Computed values

Mn2CuPSe in P-6m2; r2SCAN; energy of formation: -0.50 eV/atom
tetragonal NbO5V4 in I4/m, no. 87; r2SCAN+U; largest atomic moment: 2.31 μB; magnetisation: 1.57 T
tetragonal BaMnO2 in P4/mmm, no. 123, double counting: following, kelvin: 600; PBEsol+DMFT at 600 K; magnetic ions' share of the states at the poorer edge of that gap: 0.0 %
As2O3 in Pnn2; r2SCAN; volume: 14.0 Å³/atom; vs experimental value: As2O3 (P21/c): volume = 16.34 Å³/atom (298 K, diffraction)